Computed values

DFT-PBEsol run on monoclinic Al5P3As2 (C2) finished: ΔEf = -0.52 eV/atom
DFT-HSE06 run on Mg3Y3PdSi2 (P-62m) finished: near-Fermi-level density of states (DOS, window half-width ≈ 0.2 eV) = 0.248 states/eV per atom
DFT-r2SCAN run on monoclinic In4As3P (Cm) finished: volume = 27.8 Å³/atom
HSE03 run on Mo2IrSi3 (P4/mmm), +2% biaxial strain in the (110) plane finished: volume = 13.6 Å³/atom
DFT-r2SCAN run on monoclinic ScMo5 (C2/m), at 3 GPa finished: near-Fermi-level density of states (DOS, window half-width ≈ 0.2 eV) = 0.644 states/eV per atom
GW (G0W0 from HSE06) run on rhombohedral Ge3Si (R3m), +2% equibiaxial strain in (0001) finished: calculated band gap = 0.79 eV
DFT-HSE06 run on cadmium(II) telluride, ε_[110] = +1.6%, uniaxial finished: calculated band gap = 1.45 eV; vs experiment: unstrained CdTe (sphalerite, F-43m): band gap 1.5 eV (at Γ)
PET-OMat-S (machine-learned potential) run on rhombohedral InGa3Al4As8 (R3m) finished: Voigt–Reuss–Hill shear modulus = 36.68 GPa, Hill Young's modulus EH = 91.71 GPa, elastic tensor component C11 = 115.8 GPa, elastic tensor component C12 = 36.84 GPa, elastic tensor component C13 = 29.92 GPa, elastic tensor component C33 = 125.7 GPa
DFT-PBEsol run on rhombohedral RbKSe6At2 (R3) finished: elastic tensor component C11 = 11.94 GPa, elastic tensor component C12 = 11.04 GPa, elastic tensor component C13 = 4.20 GPa, elastic tensor component C33 = 6.36 GPa, elastic tensor component C44 = 1.86 GPa
DFT (LDA) run on tetragonal CaCu2Si2N (I4/mmm) finished: near-Fermi-level density of states (DOS, window half-width ≈ 0.2 eV) = 0.271 states/eV per atom
SCAN run on trigonal B3P2Sb (P3m1), -1% equibiaxial strain in (0001) finished: calculated band gap = 0.33 eV
DFT-PBEsol run on hexagonal zirconium monogermanide (P6_3/mmc) finished: ab-plane ρ × λ = 26.96 10⁻¹⁶ Ω m², ρλ along the c-axis = 20.61 10⁻¹⁶ Ω m², total-energy difference E − E_Fm-3m = 195.9 meV per atom
SevenNet-0 (machine-learned potential) run on tetragonal silver zinc iodide (I-4) finished: incompressibility = 12 GPa
DFT-PBEsol run on cubic Lu4O (Pm-3m) finished: incompressibility = 74 GPa
DFT-PBEsol run on Li5NBr2 (Immm), +1.12% shear strain between [010] and [100] finished: ΔE vs. the undeformed cell = 0.163 meV per atom, shearing stress = 0.277 GPa
DFT-PBEsol run on tetragonal NbNi2 (I4/mmm) (remark: without LO-TO splitting) finished: ω_max(Γ) = 244 cm^-1
MS-PBEl run on tetragonal Ti2PdNiZn2In2 (P-4m2) finished: ΔEf = -0.32 eV/atom
DFT-HSE06 run on SrAlO3 (Pm-3m) (remark: without LO-TO splitting) finished: ω_max(Γ) = 625 cm^-1
DFT-HSE06 run on scheelite lutetium vanadate, +1% (110) biaxial strain, out-of-plane dimension fixed finished: calculated minimum vertical band gap = 4.141 eV; vs experiment: unstrained LuVO4 (I41/amd): band gap 3.76 eV (optical absorption)
r2SCAN+D3(BJ) run on 2H-stannic sulfide (P-3m1), +1.6% equibiaxial strain in (10-10) finished: lowest optical-branch frequency at the BZ center (negative for an imaginary mode) = 199.2 cm^-1
DFT-HSE06 run on tetragonal Sn5SSe4 (I4/mmm) finished: volume = 26.6 Å³/atom
DFT-PBEsol run on MgCdZn2SeS3 (Cm) finished: reciprocal of the direction-averaged inverse hole effective mass = 0.397 m0, Voigt–Reuss–Hill shear modulus = 23.17 GPa, Hill Young's modulus EH = 62.13 GPa, ω_max(Γ) of the simulation cell = 358.9 cm^-1, ΔE_mix vs. I-42m MgCdZn2Se4 and I-42m MgCdZn2S4 = 4.064 meV per atom, VRH Poisson's ratio = 0.341
DFT-PBEsol run on trigonal GaAl5N5Sb (P3m1) finished: ΔEf = -1.01 eV/atom
PET-OMat-S (machine-learned potential) run on TiHg2Cu3 (P-3m1) finished: elastic tensor component C44 = 18.68 GPa, VRH Poisson's ratio = 0.414, polycrystalline longitudinal sound velocity = 3.309 km s⁻¹, polycrystalline shear wave velocity = 1.267 km s⁻¹, ΘD (elastic) = 170.1 K
DFT-PBEsol run on orthorhombic indium orthoniobate (Pnc2), +1.2% equibiaxial strain in (001) finished: calculated band gap = 3.17 eV
TM run on L12 trititanium aluminide (Pm-3m) (remark: doubtful: it includes the strain energy of another functional's geometry) finished: ΔEf = -0.27 eV/atom; vs experiment: Ti3Al (P63/mmc): formation enthalpy -100.4 kJ/mol, or -0.2602 eV/atom (300 K)
DFT-PBEsol run on rhombohedral LaNiSi2 (R-3m), cell parameters taken from SrNiSi2 finished: near-Fermi-level density of states (DOS, window half-width ≈ 0.2 eV) = 0.412 states/eV per atom, average vF = 5.442 10⁵ m/s, polarization-averaged intraband plasma energy = 4.378 eV, ωp (basal plane) = 4.661 eV, ωp ∥ c = 3.747 eV, directionally averaged resistivity–mean free path product = 14.89 10⁻¹⁶ Ω m²
PET-OMat-S+D3(BJ) (machine-learned potential) run on P2S3 (P-1) finished: ΔEf = -0.23 eV/atom; vs experiment: P2S3 (phase not stated): formation enthalpy -80 kJ/mol
DFT-r2SCAN run on trigonal LiYTe2 (P-3m1) finished: ΔEf = -1.56 eV/atom
DFT-PBEsol run on tetragonal dialuminum tritelluride (I4_1md) finished: volume = 34.6 Å³/atom
MACE-MPA-0 (machine-learned potential) run on rhombohedral La3C (R-3m) finished: ΔEf = -0.05 eV/atom
mBEEF run on tetragonal Co2RuSi2 (I4/mmm), +2% equibiaxial strain in (001) finished: total magnetic moment per atom = 0.35 μB per atom